Within r2SCAN, Ba24CrHf5O36 [P-1] (remark: the magnetic order is undecided) is found to have a maximum magnetic moment on an individual atom of 1.70 Bohr magnetons, a saturation magnetization of 0.02 T and an E(lowest non-FM order) − E(FM) of 0.0 meV per magnetic atom. Within a search for hops corrected in HSE06 (with a learned potential, which alone relaxed some or all structures), alpha-Zn3V2O8 (ion: H, by: interstitial, directions: 1) is found to have a lowest barrier to long-range interstitial H migration with the HSE06 hybrid functional of 0.42 eV. InF3 [#167] was studied in r2SCAN, where its V/N equals 15 Å3/atom. As measured, it has a volume of 15.19 Å³/atom (diffraction). Within r²SCAN+rVV10, the (120) surface of BaAu3In3 [Pmmn] is found to have a surface formation energy of 0.9 J m-2.